## LiNbO₂ in P6₃/mmc
r2SCAN results
mean atomic volume: 9.5 A^3/atom
measured: volume 9.66 Å³/atom (diffraction)

## YScC in R3m
r2SCAN results
mean atomic volume: 20.4 A^3/atom